DFT results

Task: estimate the HSE result for the (110) face of Sn₃Te (P4/mmm) (6.1 Å thick film).
Answer: calculated electronic band gap 0.00 eV

Q: What does HISS give for ScNb₂Si₂ (P4/mbm)?
A: The calculated electronic band gap is 0.00 eV.

Task: estimate the GGA-PBEsol result for ZrTaC₂ (P4/nmm).
Answer: calculated electronic band gap 0.00 eV

Task: estimate the r²SCAN result for the (311) face of L12 Ni₃Fe (6.3 Å thick film).
Answer: calculated electronic band gap 0.00 eV

Q: What does r²SCAN give for the (100) surface of AgCuF3 (Pnma) (11.1 Å film)?
A: The calculated electronic band gap is 0.44 eV.

Q: What does HSE give for the (110) face of CaPtAs (Pmc2₁) (7.8 Å thick film)?
A: The calculated electronic band gap is 0.44 eV.
In the lab, bulk CaPtAs (I41md) shows a band gap of 0 eV (a metal, no gap).

Q: What does BEEF-vdW give for the (010) face of Cd₄ZnS₃Se₂ (Cm) (6.2 Å thick film)?
A: The calculated electronic band gap is 1.71 eV.

Q: What does optB88-vdW give for MnGaB (Cmmm)?
A: The calculated electronic band gap is 0.00 eV.

Q: What does HSE give for a (010)-oriented film of TiW₂NbO₈ (around 10 Å in thickness, indices relative to the ordered structure's axes, outermost O exchanged for S)?
A: The calculated electronic band gap is 0.00 eV.

Task: estimate the SOGGA result for the (010) face of LaCrSe₃ (Pnma) (7.9 Å thick film).
Answer: calculated electronic band gap 0.00 eV

Task: estimate the SCAN result for a 2D slab of SnGeSSe (P2₁/m) (layer count 2).
Answer: calculated electronic band gap 1.10 eV

Q: What does HSE give for the (010) face of FeBi₂HfO₆ (P2₁/c) (9.0 Å thick film)?
A: The calculated electronic band gap is 3.00 eV.

Q: What does WC give for BaSrZr2O6 (Imm2)?
A: The calculated electronic band gap is 3.49 eV.

Q: What does LDA give for a 2D slab of Bi₂O₂BrI (P4mm) (1L nanosheet)?
A: The calculated electronic band gap is 1.28 eV.
Measurements on bulk Bi2O2BrI (alloy, P4/nmm) find a band gap of 1.86 eV (optical absorption edge).

Task: estimate the r²SCAN result for the (100) face of MnFe₃Co (Imm2) (6.0 Å thick film).
Answer: calculated electronic band gap 0.00 eV

Q: What does GGA-PBEsol give for a (001)-oriented film of MnBiSe₂Br (≈13-Å-thick layer) (remark: not the ground state)?
A: The calculated electronic band gap is 0.00 eV.

Task: estimate the r²SCAN result for the (112̄0) face of Be₂Hf (P6/mmm) (11.3 Å thick film).
Answer: calculated electronic band gap 0.00 eV

Q: What does HSE give for the (101̄1) face of AgCu₂Sn₄ (R3̄m) (7.4 Å thick film)?
A: The calculated electronic band gap is 0.00 eV.

Q: What does GGA-PBEsol give for CuAgZnBr₄ (P222)?
A: The calculated electronic band gap is 1.16 eV.

Q: What does N12 give for the (112̄0) face of BiSF (P6₃mc) (4.0 Å thick film)?
A: The calculated electronic band gap is 2.64 eV.

Q: What does HISS give for the (110) face of CaMg₄La₅ (P4/mmm) (5.6 Å thick film)?
A: The calculated electronic band gap is 0.00 eV.

Task: estimate the v2-sregTM result for a (100)-oriented film of Ta₃V₂C₅ (slab thickness ca. 9 Å, Miller indices {211} in the underlying cubic lattice, W substitution at the outermost Ta positions).
Answer: calculated electronic band gap 0.00 eV

Task: estimate the optB88-vdW result for Mg₆Pd₂AlGa (Pmm2).
Answer: calculated electronic band gap 0.00 eV

Task: estimate the r²SCAN result for the (010) face of Ru₃Co₂Ni₂ (Cm) (3.9 Å thick film).
Answer: calculated electronic band gap 0.00 eV